DFT results

Crystal  Space group  System  Theory  Remark  Result  experiment
rhombohedral BaCO$_3$  R3m  +1.5% [0001] uniaxial strain  r2SCAN  -  calculated smallest direct gap 5.310 eV  -
tetragonal Al$_2$GaSbAs$_2$  I-4m2  -  PBEsol  doubtful  mean electronic relative permittivity 12.48; mean lattice thermal conductivity at 300 K 25.80 W/(m K); lattice thermal conductivity across the c axis at 300 K 29.81 W/(m K); mean lattice thermal conductivity at 300 K with a single isotope of each element 26.15 W/(m K); long-wavelength refractive index (mean over directions) 3.533  -
rocksalt NaBr  -  at p = 2 GPa  PBEsol  -  volume 24.0 Å³ per atom  NaBr (Fm-3m) at ambient pressure: volume 26.65 Å³/atom (305 K, diffraction)
hcp Sc  -  -1.5% [0001] uniaxial strain  PET-OMAD-S (machine-learned potential)  without LO-TO splitting  highest zone-center phonon 205 cm⁻¹  unstrained Sc (P63/mmc): highest zone-centre phonon 230.5 cm⁻¹ (inelastic neutron scattering)
β-AlLi  Fd-3m  at p = 20 GPa  RPBE  -  volume 12.7 Å³ per atom  -
hexagonal Bi  P6$_3$/mmc  -  PBE  -  calculated band gap 0.00 eV  Bi (phase not stated): band gap 0.8 eV (monolayer, planar honeycomb bonded to SiC(0001), topologically nontrivial gap)
orthorhombic PdLa  Cmcm  -  vdW-DF2  -  density of states within about 0.2 eV of the Fermi level 0.874 states/eV per atom; mean Fermi velocity 4.540 10⁵ m/s  -
marcasite-type FeSe2  Pnnm  +2% uniaxial strain along [001], other dimensions held  GW (G0W0@PBE)  -  calculated smallest direct gap 0.811 eV  -
CsCl-type AlRu  -  -  PET-OMAD-S (machine-learned potential)  -  formation energy -0.63 eV per atom  formation enthalpy -109 kJ/mol (calorimetry)
hexagonal ReB$_2$  -  -  vdW-DF-C09  doubtful: it includes the strain energy of another functional's geometry  formation energy -0.49 eV per atom  -
antifluorite Li2Se  Fm-3m  at 4 GPa  r²SCAN+SOC  -  volume 16.3 Å³ per atom  Li2Se (Fm-3m) at ambient pressure: volume 18.05 Å³/atom (diffraction)
cubic AlMoNbTi  F-43m  keeping the TiNbMoRu lattice  PBEsol  doubtful  phonon-limited resistivity at 300 K 35.1 μΩ cm  -
cubic BAs  -  -  PBE  -  highest zone-centre vibration of the computed cell 714.1 cm⁻¹; Poisson's ratio (Hill average) 0.140; longitudinal speed of sound in a polycrystal 7.662 km/s; transverse speed of sound in a polycrystal 4.958 km/s; elastic Debye temperature 672.1 K  Poisson's ratio 0.22 (cubic), Debye temperature 800 K (zincblende)
cubic ordered LiI$_{0.25}$Br$_{0.75}$  Pm-3m  -  PBEsol  -  electron effective mass 0.34 electron masses  -
ZnO  -  under biaxial strain of -2.25% in the (0001) plane  LDA  -  hole mass (harmonic mean over directions) 0.459 m_e; energy relative to the unstrained cell 8.784 meV/atom; mean in-plane stress, positive in tension -5.459 GPa  unstrained ZnO (P63mc): hole mass 0.59 m_e (overall value)
tetragonal SnTiY  P4/nmm  -  PBEsol  -  formation energy -0.59 eV per atom  -
rhombohedral LaKS$_2$  R-3m  under biaxial strain of +1.5% in the (0001) plane  PET-OMAD-S (machine-learned potential)  without LO-TO splitting  highest zone-center phonon 216 cm⁻¹  -
cubic ordered AlSb$_{0.75}$As$_{0.25}$  P-43m  -  LDA  -  formation energy -0.25 eV per atom  -
L12 Pd$_3$Ti  -  uniaxially strained by +1.6% along [001], zero transverse strain  PBEsol  -  phonon-limited resistivity at 300 K 12.8 μΩ cm  -
tetragonal TaTiC$_2$  P4/mmm  -  r2SCAN  -  volume 10.7 Å³ per atom  -
cubic PtHfSi  F-43m  under biaxial strain of -0.75% in the (111) plane  RPBE  -  calculated band gap 1.18 eV  -
RuSe2  Pa-3  -  PBEsol  -  shear modulus (Hill average) 102.8 GPa; Young's modulus (Hill average) 254.3 GPa; elastic constant C11 347.0 GPa; elastic constant C12 68.28 GPa; elastic constant C44 83.68 GPa  -
sphalerite (ZnS)  -  -  PET-OMAD-S (machine-learned potential)  -  Poisson's ratio (Hill average) 0.308; longitudinal speed of sound in a polycrystal 5.343 km/s; transverse speed of sound in a polycrystal 2.813 km/s; elastic Debye temperature 349.6 K  Poisson's ratio 0.32 (295 K, Voigt-Reuss-Hill average of measured elastic constants), longitudinal speed of sound 5.51 km/s (β), transverse speed of sound 2.56 km/s (sphalerite), Debye temperature 315 K (cubic, 300 K)
laurite (RuS$_2$)  -  -  PBE  -  formation energy -0.57 eV per atom  formation enthalpy -47 kcal/mol (298 K)